DFT results

When Hf2S3Se (Pm) (-0.75% biaxial strain in the (100) plane) is calculated with HSE06+D3, the calculated energy gap is 1.43 eV. We ran SOGGA on ordered Si0.5Sn0.5 (Pmm2) and found that its cell volume per atom is 26.5 Å3/atom. When K5AuAs2 (R-3m) is calculated with PBEsol (remark: doubtful), the mean high-frequency relative permittivity is 6.642 and the static refractive index n(0) averaged over directions is 2.577. When D1a MoNi4 (+3% biaxial strain in the (001) plane, other dimensions held) is calculated with AM05, the density of states within about 0.2 eV of the Fermi energy is 1.091 states/eV per atom. When Al1 O4 P1 (P21) (+2.4% biaxial strain in the (001) plane) is calculated with r2SCAN, the cell volume per atom is 16.0 Å3/atom. Experimentally, unstrained Al1 O4 P1 (P3121) has a volume of 12.89 Å³/atom (diffraction). We ran SevenNet-0+D3(BJ) (machine-learned potential) on Cl4 Na1 O1 Ta1 (C2) and found that its cell volume per atom is 22.4 Å3/atom. When Ac2 La1 Na3 Te6 (C2/m) is calculated with TM, the formation energy referenced to the R-3m phases of NaAcTe2 and NaLaTe2 is 2.455 meV atom⁻¹. We ran r2SCAN on Ba2 La1 O6 Ta1 (R-3) and found that its static εr is 45.0. Experiment gives Ba(La0.5Ta0.5)O3 (alloy) a static permittivity of 37 (ceramic, microwave frequency). When ordered Zn0.5Cd0.5S0.25Se0.25Te0.5 (Fmm2) is calculated with PBEsol+D3(BJ)+U, the electron effective mass is 0.10 m₀. When Cd1 Na1 P1 S4 (I-4) is calculated with HSE06, the calculated energy gap is 3.98 eV. We ran PBEsol on Mo1 Si1 (Cmcm) and found that its EPC constant λ is 0.250 and its electron mean free path at 300 K is 8.335 nm. We ran r2SCAN on Be1 S2 Se2 Zn3 (Cmm2) and found that its cell volume per atom is 19.7 Å3/atom. When Ca1 Co1 Ru1 Si2 (I-4m2) is calculated with PBEsol, the cell volume per atom is 15.6 Å3/atom. We ran TM on B1 Co2 Si1 Y1 (I4mm) (on the lattice of ScCo2BSi) and found that its density of states within about 0.2 eV of the Fermi energy is 0.364 states/eV per atom. We ran MS1 on Ga1 Mo1 Ti2 (P4/mmm) and found that its calculated energy gap is 0.00 eV. We ran r²SCAN+rVV10+SOC on ordered LuTe0.5S0.5 (R-3m) and found that its cell volume per atom is 22.8 Å3/atom. We ran r²SCAN+rVV10 on Se6 Sn2 Ti1 (C2/m) (on the lattice of ZrSn2Se6) (remark: without LO-TO splitting) and found that its highest optical phonon frequency at Γ is 258 cm-1. When Au1 Sn2 (R-3m) is calculated with PBEsol, the cell volume per atom is 24.8 Å3/atom. As measured, Au1 Sn2 (Pbca) has a volume of 23.88 Å³/atom (diffraction). We ran r2SCAN on Ge1 Hf1 O4 (Pmmm) and found that its ΔHf is -2.66 eV atom⁻¹. When Hf2 Si6 Ti1 (C222) is calculated with r2SCAN, the calculated density is 6.880 g/cm³, the mean nearest-neighbor separation is 2.613 Å, the lattice constant a is 4.842 Å, the cell parameter along the b axis is 8.475 Å, the cell length c is 6.744 Å and the average distance from the Ti site to its 10 nearest neighbors is 2.734 Å. When Se1 Zn1 (P3m1) (on the lattice of ZnS) is calculated with r2SCAN, the minimum optical phonon frequency ω_min at the Γ point (imaginary modes negative) is 22.49 cm-1, the mean high-frequency relative permittivity is 6.314, the static refractive index n(0) averaged over directions is 2.513 and the double refraction (ne − no) is 0.013. In the lab, unstrained Se1 Zn1 (F-43m) shows a refractive index of 2.4 (at 2500 nm). In the lab, unstrained Se1 Zn1 (phase not stated) shows an electronic permittivity of 5.9 (optical dielectric constant). We ran r2SCAN on C2 Cd1 Ni1 O6 (R-3) (-1% biaxial strain in the (0001) plane) and found that its calculated energy gap is 2.99 eV. We ran r2SCAN on As2 Ge1 Mg1 O8 (C2/m) and found that its calculated density is 4.601 g/cm³, its mean nearest-neighbor separation is 1.720 Å, its lattice constant a is 7.917 Å, its cell parameter along the b axis is 5.366 Å, its cell length c is 6.369 Å and its lattice angle β of the conventional cell is 91.20 deg. We ran LDA (VWN) on Ba3 Cd1 O4 (Cmmm) and found that its electron effective mass is 0.31 m₀.